Simulation summary

Calculations on Ti2N2O (space group Cmc21) (cell parameters taken from Ge2N2O) with B3LYP yield a calculated E_g (direct) of 3.518 eV. Calculations on hexagonal InN ((0001)-plane biaxial strain: -1.5%) with DFT-PBEsol yield a lowest zone-center optical phonon frequency (negative if imaginary) of 80.50 cm⁻¹. With HSE06@PBE, we obtain for rutile GeO2 (space group P42/mnm) (at 12 GPa) a calculated band gap of 4.4 eV. In the lab, GeO2 (rutile, P42/mnm) at ambient pressure shows a band gap of 4.68 eV (10 K, optical absorption). Calculations on an atomically thin sheet of PbSb2Te4 with LAK yield an EA of 4.2 eV. Calculations on CdHg2Te3 (space group Imm2) ((010)-plane biaxial strain: -1%) with Stillinger-Weber (force field) yield a V/N of 33 Å³ per atom. With SevenNet-0 (machine-learned potential), we obtain for RuZrMo4N6 (space group P3m1) (+2% [1-100] uniaxial strain, lateral dimensions fixed) an elastic strain energy of 1.435 meV per atom and an axial stress under uniaxial loading (tensile positive) of 5.611 GPa. With PET-MAD-S 1.6+D3(BJ) (machine-learned potential), we obtain for ScAlN2 (space group Pna21) a ΔE (vs. P-6m2 phase) of -92.56 meV per atom. Calculations on PbZnTe2 (space group R-3m) with DFT-PBE yield an E_f of -0.4 eV per atom. With DFT-PBEsol, we obtain for CaCdC2O6 (space group R-3) ((10-10)-plane biaxial strain: +1.5%, cell clamped out of plane) (remark: doubtful) a harmonic mean of the directional hole effective masses of 1.984 m_e. With DFT-r2SCAN, we obtain for LaPbPI2 (space group P-6m2) (remark: doubtful: it includes the strain energy of another functional's geometry) an E_f of -0.7 eV per atom. With DFT-HSE06, we obtain for TiO2-II (ε_[010] = -3%, uniaxial) a calculated band gap of 4.0 eV. Measurements on TiO2 (Pbcn) find an optical gap of 3.18 eV (nanostructure, roughly, taken as an indirect gap, at an unstated temperature, by EELS and diffuse reflectance, on a nanocrystalline powder). With DFT (LDA), we obtain for TiCo (space group Pm-3m) (remark: not the ground state; doubtful: it includes the strain energy of another functional's geometry) a ΔE (vs. P-6m2 phase) of -363.4 meV per atom. Calculations on CdZnSe2 (space group P3m1) with DFT-r2SCAN yield a V/N of 26 Å³ per atom. With DFT-PBE, we obtain for ZrNb3Mo2N6 (space group P3m1) (+1.2% biaxial strain in the (0001) plane) a V/N of 11 Å³ per atom. With DFT-PBEsol, we obtain for Ga4PAs3 (space group Amm2) ((001)-plane biaxial strain: +3%) a V/N of 23 Å³ per atom. Calculations on NiCu7 (space group C2/m) ((001)-plane biaxial strain: -1.2%) with DFT-PBE yield an electronic DOS in a window of about ±0.2 eV centered on the Fermi energy of 0.385 states/eV per atom. Calculations on hcp Ru (space group P63/mmc) with DFT-PBE yield a V/N of 14 Å³ per atom. Experiment gives it a volume of 13.55 Å³/atom (diffraction). With DFT-PBEsol, we obtain for GeSiO4 (space group Cmmm) ((100)-plane biaxial strain: -2%) a lowest zone-center optical phonon frequency (negative if imaginary) of 167.9 cm⁻¹ and an average high-frequency dielectric constant of 3.775. Calculations on an atomically thin sheet of NbSSe (+4.5% in-plane uniaxial strain perpendicular to the shortest lattice vector, other dimensions fixed) with DFT-PBEsol yield an average nearest-neighbor distance of 2.509 Å, a distance between the outermost atomic planes of 3.173 Å, a distance from sulfur to the closest atom in its first coordination shell of 2.461 Å and a distance from S to its farthest first-shell neighbor of 2.484 Å. With DFT-PBE, we obtain for YAl3O6 (space group R3) an electron band mass of 0.46 m_e. With rev-vdW-DF2, we obtain for hexagonal Ge2Sb2Te5 (space group P-3m1) (at 3 GPa) a ΔV/V_0 of -6.206 %. With PBE0@PBE, we obtain for Ca2Si (space group Fm-3m) a calculated band gap of 1.7 eV. In the lab, Ca2Si (Pnma) shows a band gap of 0.9 eV (298 K, from conductivity slope or optical absorption edge, not stated which). With rev-vdW-DF2, we obtain for MnS2 (space group Pa-3) a calculated band gap of 0.0 eV. Calculations on In2GaYN4 (space group Pm) with DFT-r2SCAN yield a lattice parameter a of 5.521 Å, a unit-cell edge length b of 3.519 Å, a lattice parameter c of 6.198 Å, a D_calc of 6.128 g cm⁻³, an average nearest-neighbor distance of 2.073 Å and a lattice angle β of the conventional cell of 90.42 °. With SevenNet-0 (machine-learned potential), we obtain for Ru3Rh2Al5 (space group P4/mmm) ((100)-plane biaxial strain: +2%) a V/N of 14 Å³ per atom. Calculations on L10 PdMn (space group P4/mmm) with SevenNet-0 (machine-learned potential) (remark: not the ground state) yield a V/N of 15 Å³ per atom. In the lab, PdMn (P4/mmm) shows a volume of 14.84 Å³/atom (diffraction). Calculations on In2GaAlO6 (space group Cm) ((100)-plane biaxial strain: -3.6%, cell clamped out of plane) with DFT-r2SCAN (remark: doubtful: two programs disagree under PBEsol) yield an elastic strain energy of 36.31 meV per atom. Calculations on MoTiN (space group Pmn21) with RPBE (remark: doubtful: it includes the strain energy of another functional's geometry) yield an E_f of -0.8 eV per atom. Calculations on SrCoNO2 (space group P4/mmm) (ε_[110] = +2.4%, uniaxial) with WC yield a magnetic moment per atom of 0.1 Bohr magnetons per atom. With DFT-PBE, we obtain for In4TeSe2S (space group Cm) an E_f of -0.4 eV per atom. Calculations on Cd2SeTe (space group P-4m2) ((001)-plane biaxial strain: +3%, cell clamped out of plane) with PET-MAD-S 1.6 (machine-learned potential) yield a lowest zone-center optical phonon frequency (negative if imaginary) of 43.44 cm⁻¹. With DFT (LDA), we obtain for Co3Pt2Ni3 (space group P4mm) (remark: doubtful) a magnetic moment per atom of 1.0 Bohr magnetons per atom.